[r²SCAN] TlCsTe(11-20) surface in P3m1, No. 156, 9.9 Å thick: calculated lowest direct band-gap energy E_dir = 1.800 eV
[rVV10] ordered WSe0.5Te1.5 in P2/m, No. 10, two-dimensional crystal, 1L: direction-averaged hole mass mh (harmonic mean) = 0.456 mₑ
[HSE] NiY2F8 in C2/m, No. 12: calculated band-gap energy = 6.2 eV
[r²SCAN] Ba3As2Bi in P-62m: enthalpy of formation = -1.2 eV atom⁻¹
[PBEsol+U] CoPdAg2F6(110) surface in P-1, No. 2, 6.4 Å thick: magnetic moment per atom = 0.3 μ_B/atom
[HSE] ZrY2N3 in P-3m1, No. 164: calculated band-gap energy = 0.0 eV
[GGA-PBEsol] AlNiSc2 in Pmm2, No. 25, neutral nickel-site vacancy (V_Ni), 32-atom supercell: DOS near EF (about ±0.4 eV) = 0.690 states/eV per atom
[GGA-PBEsol] Pd8Cr(100) surface in I4/mmm, No. 139, 12.3 Å thick (remark: not the ground state): vacuum work function = 4.9 eV
[r²SCAN] HfZnN2 in P3m1, No. 156, germanium atom occupying a nitrogen lattice site (Ge_N) (6-fold site), 1 in every 18 substituted: length of lattice vector a = 3.294 Å, lattice parameter c = 5.292 Å, avg. dopant–NN distance (6 neighbors) = 2.512 Å, atomic volume change ΔΩ/Ω0 = 3.192 %
[MACE-MPA-0 (machine-learned potential)] CuAgIrY3Mg3 in P3, No. 143, neutral magnesium-site vacancy (V_Mg), pure-element reservoirs, 27-atom supercell: formation energy E_f = 1.4 eV
[GGA-PBEsol] BeHg3Te4 in P-43m, Ga substituting for Hg, 1 in 12 (remark: doubtful): ΔE_sub = -0.1 eV
[r²SCAN] ZnCd5S4Se2 in Cm, No. 8, neutral cadmium-site vacancy (V_Cd) (site 4 of 5), 24-atom supercell (remark: doubtful: the moment doesn't fit the electron count, so bands are partly filled on this k-mesh): net μ_spin per cell = 1.375 μB, largest atomic spin magnetic moment = 0.258 μB
[HSE] Ni2Ti4P3 in Amm2, No. 38, neutral titanium-site vacancy (V_Ti) (site 3 of 3), pure-element reservoirs, 36-atom supercell (remark: doubtful: it includes the strain energy of another functional's geometry): formation energy E_f = 3.0 eV
[DFT-LDA] wurtzite GaP in P63mc, Se substituting for Ga, 1 in 24: net μ_spin per cell = 0.992 μB, largest atomic spin magnetic moment = 0.288 μB
[HISS] In4Pd4Mg5(110) surface in I4/m, No. 87, 8.6 Å thick: vacuum work function = 4.0 eV
[PET-OMat-S (machine-learned potential)] Cs2MgCdAs2 in P-4m2: C44 = 9.19 GPa, Poisson's ratio from the Hill-averaged bulk and shear moduli = 0.212, isotropic aggregate VP = 2.725 km/s, polycrystalline shear wave velocity = 1.647 km/s, Debye temperature ΘD from the average sound velocity = 169.3 K
[MS1] CoPt in P4/nmm, (001) surface, 7.2 Å film: vacuum work function = 5.3 eV
[r²SCAN] Ni2Sr2As2N(010) surface in C2/m, No. 12, 5.9 Å thick: average nearest-neighbor distance ⟨dNN⟩ = 2.146 Å, extent of the slab's atomic coordinates along the surface normal = 4.257 Å, minimum nearest-neighbour distance = 1.710 Å
[HSE] BaLa4 in I4/mmm: DOS near EF (about ±0.4 eV) = 1.253 states/eV per atom
[r²SCAN] PdTiSi(001) surface in Pnma, No. 62, 14.7 Å thick: calculated band-gap energy = 0.0 eV
[GGA-PBEsol] La2BaO4 in Fd-3m, No. 227, yttrium atom occupying a lanthanum lattice site (Y_La), 1 in every 8 substituted: length of lattice vector a = 10.33 Å, avg. dopant–NN distance (6 neighbors) = 2.308 Å, atomic volume change ΔΩ/Ω0 = -1.913 %
[r²SCAN] TiMoAlC in P63mc: length of lattice vector a = 3.016 Å, lattice parameter c = 13.58 Å, mass per unit volume = 5.675 g/cm³, average nearest-neighbor distance ⟨dNN⟩ = 2.270 Å, minimum nearest-neighbour distance = 2.088 Å
[HSE] thortveitite-type indium disilicate, germanium atom occupying an indium lattice site (Ge_In), 1 in every 6 substituted: calculated widest gap in the density of states around EF = 2.644 eV, calculated highest occupied to lowest unoccupied eigenvalue gap = 1.092 eV, net μ_spin per cell = 1 μB, largest atomic spin magnetic moment = 0.280 μB
[GGA-PBEsol] Cr4GeC2As in P-6m2, No. 187: length of lattice vector a = 2.936 Å, lattice parameter c = 11.65 Å
[GGA-PBEsol] Ag2GeS3(010) surface in P21/c, No. 14, 9.7 Å thick: surface formation energy = 0.2 J/m2
[r²SCAN] Co3Zr2Si5 in C2/c, No. 15, germanium atom occupying a silicon lattice site (Ge_Si) (site 1 of 3), 1 in every 20 substituted: ΔE_sub = 0.7 eV
[N12] tantalum carbosulfide, niobium atom occupying a tantalum lattice site (Nb_Ta) in a sheet, 1 in every 14 substituted: vacuum work function = 5.3 eV
[SevenNet-l3i5+D3(BJ) (machine-learned potential)] ordered MoS1.5Te0.5 in C2/m, No. 12: lowest zone-center optical phonon frequency (negative if imaginary) = 12.07 1/cm
[HISS] CuIr5MoW5 in Pm, No. 6, tantalum atom occupying a tungsten lattice site (Ta_W) (site 5 of 5), 1 in every 10 substituted: DOS near EF (about ±0.4 eV) = 0.430 states/eV per atom
[r²SCAN+rVV10] BaRh2Sb in R-3m, Si substituting for Sb, 1 in 8: ΔE_sub = 0.1 eV
[r²SCAN+rVV10] ε-gallium(II) selenide, platinum atom occupying a selenium lattice site (Pt_Se) (site 2 of 2), dopant: Pt, 6.25%: calculated widest gap in the density of states around EF = 1.016 eV, calculated highest occupied to lowest unoccupied eigenvalue gap = 1.016 eV; vs experimental value: undoped GaSe (hexagonal layered, P-6m2): band gap 2.01 eV (300 K, photoluminescence)
[MS0] Ba2Au5SbAs2 in P-4m2 (remark: doubtful: it includes the strain energy of another functional's geometry): ΔE_mix vs. P-4m2 Ba2Au5As3 and P-4m2 Ba2Au5Sb3 = 30.37 meV/atom